First-principles data

r2SCAN + spin-orbit coupling run on silver aluminum oxide in P6_3/mmc, positive charge carriers (holes) finished: maximum S²σ/τ at 300 K = 59 ×10¹⁰ W/(m K² s), maximum S²σ/τ at 600 K = 92 ×10¹⁰ W/(m K² s), maximum S²σ/τ at 900 K = 110 ×10¹⁰ W/(m K² s)
r2SCAN+rVV10 and r2SCAN run on Ge3Te2Se in P3m1 finished: maximum thickness-shear electromechanical coupling coefficient k² = 33.9 %, maximum effective transverse piezoelectric coefficient e31,f = 4.23 C/m2, largest piezoelectric energy harvesting (PEH) figure of merit = 13.9 GPa
r2SCAN+rVV10 and r2SCAN run on AgZnInSe3 in Cm finished: maximum longitudinal piezoelectric coefficient e33* = 0.24 C/m2, effective d33 along the optimum direction = 4.7 pC/N, maximum shear piezoelectric coefficient d = 8.8 pC/N, magnitude of the hydrostatic piezoelectric coefficient dh = 0.4 pC/N, max. longitudinal piezo voltage constant g = 49.3 mV m/N, maximum thickness-mode electromechanical coupling coefficient k_t² = 0.7 %
r2SCAN+rVV10 run on Ba2OI2 in Ibam finished: square root of the a-axis mean-square displacement of I at 298 K = 0.157 angstrom, RMS atomic displacement (I, b axis, 298 K) = 0.150 angstrom, root-mean-square displacement of iodine along the c axis at 298 K = 0.135 angstrom
r2SCAN+rVV10 run on Ca6Bi2AsP in P21/c finished: upper limit of the phonon spectrum = 321 cm^-1, highest zone-center longitudinal optical phonon frequency = 321 cm^-1, average phonon frequency = 145 cm^-1, Debye temperature ΘD based on the mean phonon frequency ⟨ω⟩ = 278 K, width of the widest forbidden frequency range between phonon bands = 11 cm^-1, phonon zero-point energy EZP = 26.9 meV per atom
DFT (r2SCAN) run on Ba5HfN4F2 in Amm2 finished: theoretical direct gap Eg^dir = 1.23 eV, theoretical Eg (with SOC) = 1.20 eV
DFT (r2SCAN) run on 3C-aluminium nitride (remark: without LO-TO splitting) finished: ω_max(Γ) = 664 cm^-1; vs expt.: AlN (F-43m): highest zone-centre phonon 646 cm⁻¹ (film, infrared spectroscopic ellipsometry)
DFT (r2SCAN) run on Cs2Mo3O9(SeO3) in P63, at 300 K finished: percentage ratio of third-order to harmonic forces under classical thermal sampling = 15, 4ph percentage of the scattering rate of heat-carrying modes = 11, percentage of lattice thermal conductivity from wave-like tunnelling = 27
DFT (r2SCAN) run on discandium carbide in P-3m1 finished: centroid of the Sc-projected phonon DOS = 224 cm^-1, centroid of the C-projected phonon DOS = 453 cm^-1
DFT (r2SCAN) run on HfTiN2 in I4_1/amd finished: superconducting Tc (mu* = 0.10) = 18 K, superconducting Tc (mu* = 0.16) = 12 K
r2SCAN and HSE06 run on ZnMnCr4Se8 in F-43m finished: ε(0) = 11.0
DFT (r2SCAN) run on V4Zn5 in I4/mmm (remark: without LO-TO splitting) finished: ω_max(Γ) = 304 cm^-1
DFT (r2SCAN) run on Na2Ti2As2O in I4/mmm (remark: may be too low, without LO-TO splitting) finished: upper limit of the phonon spectrum = 574 cm^-1
DFT (r2SCAN) run on Zn4P6ON12 in I-43m (remark: signs depend on the cell's orientation) finished: SHG tensor component d14 = 2.93 pm/V
HSE06 + spin-orbit coupling run on gallium(II) oxide in P4_12_12, electrons as charge carriers finished: thermopower S with 1e+18 carriers/cm³ at 900 K = -769 uV/K, thermopower S with 1e+19 carriers/cm³ at 900 K = -571 uV/K, thermopower S with 1e+20 carriers/cm³ at 900 K = -374 uV/K, thermopower S with 1e+21 carriers/cm³ at 900 K = -187 uV/K
DFT (r2SCAN) run on thortveitite-type cadmium pyrovanadate finished: V/N = 14.1 Å^3/atom; vs expt.: Cd2V2O7 (P-1): volume 12.79 Å³/atom (296 K, diffraction)
r2SCAN+rVV10 run on orthorhombic cesium lead trichloride in Pnma finished: average on-site harmonic force constant for cesium = 22 N/m, average on-site harmonic force constant for lead = 77 N/m, average on-site harmonic force constant for chlorine = 34 N/m
r2SCAN + spin-orbit coupling run on SrB2C2 in I4/mcm, electrons (remark: The undoped crystal's own electrons and holes change the coefficient by 10 μV/K or more up to 10¹⁸ per cm³ at 600 K and up to 10¹⁹ at 900 K, and the second set's often at heavier doping and lower temperature too. Those values, of which some even have their sign reversed, hang on the gap, and on giving electrons and holes the same relaxation time. r2SCAN usually makes a gap too narrow. HSE06 gives these bands a gap of 0.85 eV) finished: thermopower S with 1e+18 carriers/cm³ at 600 K = -289 uV/K, thermopower S with 1e+19 carriers/cm³ at 600 K = -398 uV/K, thermopower S with 1e+20 carriers/cm³ at 600 K = -212 uV/K, thermopower S with 1e+21 carriers/cm³ at 600 K = -75 uV/K
DFT (r2SCAN) run on Ba3SrSn2O6 in P-3m1 (remark: has imaginary modes) finished: minimum phonon frequency (negative if imaginary) = -126 cm^-1, upper limit of the phonon spectrum = 681 cm^-1
DFT (r2SCAN) run on MgPtSc2O6 in R-3 finished: rms atomic displacement of magnesium per Cartesian direction at 0 K = 0.049 angstrom, rms atomic displacement of platinum per Cartesian direction at 0 K = 0.025 angstrom, rms atomic displacement of scandium per Cartesian direction at 0 K = 0.041 angstrom, rms atomic displacement of oxygen per Cartesian direction at 0 K = 0.053 angstrom
r2SCAN+U and HSE06 run on MgMn2Ge4O12 in C2 finished: strongest IR peak position = 713 cm^-1, intensity of the strongest IR band = 1834 km/mol, total integrated IR intensity = 14237 km/mol, highest LO frequency of the IR-active modes = 963 cm^-1
DFT (r2SCAN) run on Y4O4S3 in Amm2, T = 600 K finished: percentage ratio of third-order to harmonic forces under classical thermal sampling = 22, 4ph percentage of the scattering rate of heat-carrying modes = 9, percentage of lattice thermal conductivity from wave-like tunnelling = 11
r2SCAN + spin-orbit coupling run on anti-Ruddlesden–Popper Ca4As2O in I4/mmm finished: a-axis Seebeck coefficient αa (undoped, T = 900 K) = -452 uV/K, Seebeck coefficient Sc of the undoped material at 900 K = 144 uV/K
r2SCAN + spin-orbit coupling run on 2H-calcium digermanide, positive charge carriers (holes) (remark: The undoped crystal's own electrons and holes change the coefficient by 10 μV/K or more up to 10²⁰ per cm³ at 300 K, up to 10²⁰ at 600 K and up to 10²⁰ at 900 K, and the second set's often at heavier doping and lower temperature too. Those values, of which some even have their sign reversed, hang on the overlap, and on giving electrons and holes the same relaxation time. r2SCAN can close a real gap. HSE06 gives these bands no gap) finished: thermopower S with 1e+18 carriers/cm³ at 900 K = -78 uV/K, thermopower S with 1e+19 carriers/cm³ at 900 K = -77 uV/K, thermopower S with 1e+20 carriers/cm³ at 900 K = -66 uV/K, thermopower S with 1e+21 carriers/cm³ at 900 K = 29 uV/K
r2SCAN+rVV10 run on In5P3S3 in Pmm2, at 600 K finished: lattice thermal conductivity (kL) = 2.4 W m⁻¹ K⁻¹, isotopically pure lattice thermal conductivity = 2.4 W m⁻¹ K⁻¹, phonon thermal conductivity for a grain size of 100 nm = 1.7 W m⁻¹ K⁻¹, lattice contribution to the thermal diffusivity = 1.6 mm²/s, isochoric heat capacity per unit volume = 1.54 MJ/(m³ K), heat-capacity-weighted anharmonic phonon linewidth as a percentage of frequency = 3.5
DFT (r2SCAN) run on La2IrPt3Al4 in P-4m2 finished: unscreened plasma frequency = 3.9 eV, ⟨v_F²⟩^(1/2) = 0.41 ×10⁶ m/s, logarithmic average phonon frequency ω_log = 11 meV, ħω̄_2 = 17 meV, product λ⟨ω²⟩ of electron-phonon coupling strength and mean-square phonon energy = 190 meV², phonon energy at which the cumulative electron-phonon coupling λ(ω) reaches half its total = 10 meV
DFT (r2SCAN) run on delafossite copper(I) gallium oxide in R-3m finished: electron-phonon contribution to the band gap temperature coefficient at 300 K (fixed lattice) = -0.28 meV/K, electron-phonon zero-point renormalization of the band gap (fixed lattice) = -204 meV, constant-volume vibrational band-gap renormalisation at 300 K = -255 meV
r2SCAN + spin-orbit coupling run on Sc2O2Se in P6_3/mmc, positive charge carriers (holes) finished: maximum S²σ/τ at 600 K for abs(S) ≥ 100 μV/K = 14 ×10¹⁰ W/(m K² s)
DFT (r2SCAN) run on CuBS2 in P2_1 (remark: signs depend on the cell's orientation) finished: d34 coefficient = -17.5 pC/N, d36 coefficient = -0.4 pC/N
DFT (r2SCAN) run on Li2ZnGe in F-43m finished: maximum longitudinal piezoelectric coefficient e33* = 1.05 C/m2, effective d33 along the optimum direction = 7.6 pC/N, maximum shear piezoelectric coefficient d = 13.2 pC/N, magnitude of the hydrostatic piezoelectric coefficient dh = 0.0 pC/N, max. longitudinal piezo voltage constant g = 25.9 mV m/N, maximum thickness-mode electromechanical coupling coefficient k_t² = 2.6 %
r2SCAN + spin-orbit coupling run on lead zirconate titanate 50/50 in P4mm, positive charge carriers (holes) finished: maximum S²σ/τ at 300 K = 7.0 ×10¹⁰ W/(m K² s), maximum S²σ/τ at 600 K = 19 ×10¹⁰ W/(m K² s), maximum S²σ/τ at 900 K = 36 ×10¹⁰ W/(m K² s)
DFT (r2SCAN) run on Si(CN2)2 in Pn-3m (remark: has imaginary modes; without LO-TO splitting) finished: ω_max(Γ) = 2459 cm^-1